DFT results

Compound; Symmetry; Method; Remark; Result; experiment
In2Li2GeSe6; Cc, no. 9; BEEF-vdW; -; "unit cell dimension a 13.061 Å; cell length b 7.611 Å; lattice parameter c 12.988 Å; unit-cell angle β 109.88 degrees"; a = 12.723, b = 7.453, c = 12.67 Å (single crystal, 296 K, single-crystal diffraction, on the paper's own axes)
rock-salt YbP; -; r2SCAN+D3; in its own antiferromagnetic order; net magnetic moment μ 0.00 μ_B/atom; -
TlAgSe2 (thallium silver selenide); P-31m, no. 162; rev-vdW-DF2; -; formation energy 0.11 eV per atom; -
ErAu2; I4/mmm; RPBE; -; V/N 21.4 A^3/atom; volume = 19.94 Å³/atom (diffraction)
1T-ZrS2; -; PBEsol; the highest of several in any direction; LO(Γ) frequency 342 cm⁻¹; -
Nowotny chimney-ladder Mn15Si26; -; BEEF-vdW; -; V/N 11.9 A^3/atom; volume = 12.18 Å³/atom (diffraction)
red bronze KMo3O9; C2/m; PBE0; -; computed minimum vertical gap between the valence and conduction bands 1.75 eV; -
MgCu2-type Al2Sc; -; PET-MAD (a learned potential that was trained on r2SCAN), at its own relaxed structure and not DFT's; -; formation energy -0.54 eV per atom; formation enthalpy = -141.6 kJ/mol (reaction calorimetry)
SrCrO4; P21/c; revPBE; -; V/N 15.7 A^3/atom; volume = 14.26 Å³/atom (diffraction)
hexagonal FeGe; P6/mmm; r2SCANh; -; formation energy 0.05 eV per atom; -
Ti4Ni2O; Fd-3m; revPBE; -; "elastic constant C33 260 GPa; elastic constant C44 69.4 GPa; elastic constant C66 69.4 GPa"; -
Ni4B3; Pnma; LAK; -; formation energy -0.19 eV per atom; formation enthalpy = -179.1 kJ/mol, or -0.2652 eV/atom (orthorhombic, 298 K)